Computed values

DFT-r2SCAN run on ordered LiGaSe₀.₅S₁.₅ in C2 finished: static dielectric constant ε_0 = 8
AM05 run on K2MgGeCl6 in R-3 finished: atomic volume = 26 Å^3/atom
DFT (LDA) run on Mg₂GeSe₄ in Fd3̄m, at a pressure of 1.5 GPa finished: atomic volume = 22 Å^3/atom
SG4 run on HfGaZn in Imma finished: D(E) averaged from about 0.2 eV below to about 0.2 eV above E_F = 0.556 states/eV per atom
DFT-r2SCAN run on CsLi2SbBr6 in R-3 finished: D_calc = 3.393 g/cm3, average nearest-neighbor distance = 2.833 angstrom, cell parameter a = 6.952 angstrom, cell length c = 26.24 angstrom, mean distance between the antimony site and the 6 closest atoms = 2.816 angstrom
DFT-HSE06 run on TaWPd₂ in P4mm finished: D(E) averaged from about 0.2 eV below to about 0.2 eV above E_F = 0.862 states/eV per atom, average v_F = 3.052 10⁵ m/s
DFT-r2SCAN run on YLF in P4/mmm finished: atomic volume = 12 Å^3/atom [measured: LiYF4 (I41/a): volume 11.93 Å³/atom (diffraction)]
vdW-DF3-opt2 run on AgHg₂AlSe₄ in I4̄2m finished: E_f = -0.4 eV atom⁻¹